Calculated properties

CaPbZr2O6 (space group Imm2) by LDA → atomic volume 13 Å³/atom
La2PdSi3 (space group Pmm2, orthorhombic), +2% (001) biaxial strain by r2SCAN → atomic volume 23 Å³/atom
dimanganese nitride (Mn2N) (space group Pnnm, orthorhombic) by r2SCAN → atomic volume 10 Å³/atom
Li7TaO6 (space group R3, rhombohedral), [0001] axis strained uniaxially by +2.4% by r2SCAN → atomic volume 9 Å³/atom
SrPtAs (space group P-6m2, hexagonal) by AM05 → atomic volume 23 Å³/atom
RePt2 (space group Cmcm, orthorhombic) by CHGNet 0.3.0 (machine-learned potential) (remark: doubtful: it relaxed to a cell whose proportions differ from the given one's by over 8%) → atomic volume 16 Å³/atom
CrVO4-type InPO4 (space group Cmcm) by PBEsol → atomic volume 12 Å³/atom; vs experimental value: volume 11.75 Å³/atom (diffraction)
MoInOCl4 (space group C2, monoclinic) by r2SCAN+rVV10 → atomic volume 23 Å³/atom
ordered YRh2Al0.5Ga1.5 (space group Amm2, orthorhombic) by HSEsol → atomic volume 17 Å³/atom
Mg4CuGa (space group I422, tetragonal), +1.5% (100) biaxial strain by PBEsol → atomic volume 19 Å³/atom
InGa5PAs5 (space group Pmm2, orthorhombic) by PET-OMat-S (machine-learned potential) → atomic volume 24 Å³/atom
La4Ru4Si3Ge (space group I4mm), at 0.5 GPa by PET-MAD-S 1.6 (machine-learned potential) → atomic volume 21 Å³/atom
GeCu2O4 (space group Fddd, orthorhombic), +2% (110) biaxial strain by r2SCAN → atomic volume 11 Å³/atom
V2CuS4 (space group Imm2, orthorhombic), external pressure of 20 GPa by HSEsol → atomic volume 14 Å³/atom
Au2SiSe3 (space group Cmc2_1, orthorhombic) by SCAN+rVV10 → atomic volume 25 Å³/atom
RuAl2 (space group Fm-3m, cubic) by HSE06 → atomic volume 16 Å³/atom